Calculated properties

crystal  symmetry  system  theory  cell volume per atom [Å³/atom]  observed
Li2MgSnSe4  I-4  -  r²SCAN  25.8  -
In4MgO8Zn  F-43m  ε_[111] = -1.5%, uniaxial  GGA-PBEsol  12.7  -
cubic perovskite strontium metasilicate  -  pressure: 15 GPa  rigid-ion Morse (force field)  9.8  SrSiO3 (C2/c) at ambient pressure: volume = 14.87 Å³/atom (293 K, diffraction)
Cu2GaIr  P4/mmm  -  GGA-PBEsol  12.7  -
BaInPt4  F-43m  -  SCAN+rVV10  19.0  -
VRh2Ga  Fm-3m  -  LDA  13.2  -
KMg2NaP2  P4mm  -  r2SCAN+D3(BJ)  22.7  -
Ti2Ag  I4/mmm  +2% uniaxial strain along [100]  r²SCAN  17.2  -
In4AlP5  R3m  -  r²SCAN  24.7  -
SeSn3Te2  C2/c  -  GGA-PBEsol  29.5  -
KBiS2  P-3m1  -  LDA  25.8  KBiS2 (R-3m): volume = 27.18 Å³/atom (293 K, diffraction)
Pt2S2Se3Te3Zr2  Cm  -  rVV10  24.9  -
Ca3RbSr2  P4/mmm  -  PET-MAD-S 1.6 (machine-learned potential)  52.8  -
Sb3Sc4Se  Cmmm  -  MACE-MPA-0 (machine-learned potential)  24.4  -
SeTi2  P63/mmc  biaxially strained by -2.4% in the (0001) plane  GGA-PBEsol  16.4  unstrained SeTi2 (Pnnm): volume = 16.46 Å³/atom (diffraction)
O6SnSr2Zr  C2/m  -  r²SCAN  13.6  -
N2W3  R-3m  -  r²SCAN  11.3  -
HgSc2Se2Te2  C2  -  SevenNet-0 (machine-learned potential)  34.1  -
Ni4Sn5Ge3  P-43m  +2.4% uniaxial strain along [001]  HSE  18.4  -
Br6Na2PTl  R-3  -  GGA-PBEsol  32.1  -
AuCuMgSc  F-43m  -  MACE-MPA-0 (machine-learned potential)  17.8  -
CGeSi4  Cm  -  HSE  16.7  -
Ag2Hg2P2Se3S5  P1  -  PET-OMAD-S+D3(BJ) (machine-learned potential)  21.0  -
SeTeZn2  P-4m2  -  AM05  25.3  -